{"formula": "GaInO3", "sg": "R32", "xc": "DFT (r2SCAN)", "cell volume per atom [A^3/atom]": 11.2, "measured": "GaInO3 (P63/mmc): volume 11.42 Å³/atom (diffraction)"}
{"formula": "romarchite (tin(II) oxide)", "xc": "r²SCAN+rVV10", "cell volume per atom [A^3/atom]": 17.1, "measured": "volume 17.46 Å³/atom (diffraction)"}
{"formula": "Ti8BiO7", "sg": "Cmmm, no. 65", "case": "ε_biax = +1.2% in the (001) plane", "xc": "DFT (PBE)", "cell volume per atom [A^3/atom]": 12.8}
{"formula": "IrPtGeSi", "sg": "Pm, no. 6", "xc": "PET-OMAD-S (machine-learned potential)", "cell volume per atom [A^3/atom]": 15.1}
{"formula": "Sb3O7F", "sg": "Cmmm, no. 65", "case": "ε_biax = -1% in the (010) plane", "xc": "PET-OMat-S (machine-learned potential)", "cell volume per atom [A^3/atom]": 12.2}
{"formula": "Co4NiSi10", "sg": "C2/m", "case": "-1.2% uniaxial strain along [010]", "xc": "DFT (r2SCAN)", "cell volume per atom [A^3/atom]": 12.5}
{"formula": "HgMg3S4", "sg": "Pm, no. 6", "case": "at a pressure of 4.5 GPa", "xc": "PET-MAD-S 1.6 (machine-learned potential)", "cell volume per atom [A^3/atom]": 22.0}
{"formula": "HfTiGe2", "sg": "Pmmn, no. 59", "xc": "DFT (PBEsol)", "cell volume per atom [A^3/atom]": 16.9}
{"formula": "BaMgTe2O7", "sg": "Ama2, no. 40", "case": "+3% uniaxial deformation along [100]", "xc": "PET-OMat-S (machine-learned potential)", "cell volume per atom [A^3/atom]": 15.0, "measured": "unstrained BaMgTe2O7 (Ama2): volume 14.04 Å³/atom (296 K, diffraction)"}
{"formula": "WFe2Al", "sg": "Fm-3m, no. 225", "xc": "DFT (PBE)", "remark": "not the ground state", "cell volume per atom [A^3/atom]": 12.5}
{"formula": "SbNbO4", "sg": "P2_1/c, no. 14", "xc": "DFT (r2SCAN)", "cell volume per atom [A^3/atom]": 14.0, "measured": "SbNbO4 (Pna21): volume 13.47 Å³/atom (diffraction)"}
{"formula": "MgLi2", "sg": "Fd-3m", "xc": "DFT (r2SCAN)", "cell volume per atom [A^3/atom]": 20.0}
{"formula": "Ba2TiSnO6", "sg": "P4/mmm, no. 123", "case": "ε_biax = +2.4% in the (001) plane", "xc": "rigid-ion Morse (force field)", "cell volume per atom [A^3/atom]": 13.8}
{"formula": "BeCd2ZnSe4", "sg": "Pm, no. 6", "case": "ε_biax = -0.75% in the (100) plane", "xc": "DFT (PBE)", "cell volume per atom [A^3/atom]": 24.5}
{"formula": "TaW3S8", "sg": "Pmm2, no. 25", "case": "ε_biax = -1% in the (010) plane", "xc": "r²SCAN+D3(BJ)", "cell volume per atom [A^3/atom]": 18.0}
{"formula": "PdCoPt3Ni3", "sg": "Pmm2, no. 25", "xc": "PET-OMat-S (machine-learned potential)", "cell volume per atom [A^3/atom]": 13.4}
{"formula": "Mo", "sg": "Im-3m", "xc": "MEAM (force field)", "cell volume per atom [A^3/atom]": 15.6, "measured": "volume 15.58 Å³/atom (diffraction)"}
{"formula": "LiMgIn2", "sg": "F-43m", "xc": "optB88-vdW", "cell volume per atom [A^3/atom]": 23.5}
{"formula": "RbAgCrF6", "sg": "Imma, no. 74", "xc": "PBE+U", "cell volume per atom [A^3/atom]": 16.7}
{"formula": "ε-dititanium nitride", "case": "-3% uniaxial deformation along [100]", "xc": "GFN1-xTB (tight binding)", "cell volume per atom [A^3/atom]": 12.3, "measured": "unstrained Ti2N (P42/mnm): volume 12.37 Å³/atom (diffraction)"}
{"formula": "InGa3Se4", "sg": "P3m1, no. 156", "xc": "SevenNet-l3i5+D3(BJ) (machine-learned potential)", "cell volume per atom [A^3/atom]": 25.8}
{"formula": "GaSb2PAs2", "sg": "I-4m2, no. 119", "xc": "DFT (r2SCAN)", "cell volume per atom [A^3/atom]": 27.5}
{"formula": "PdCoSi4", "sg": "R-3m, no. 166", "case": "at a pressure of 10 GPa", "xc": "DFT (r2SCAN)", "cell volume per atom [A^3/atom]": 13.3}
{"formula": "In2Al2N3P", "sg": "Pmm2, no. 25", "xc": "PET-OMAD-S (machine-learned potential)", "cell volume per atom [A^3/atom]": 14.8}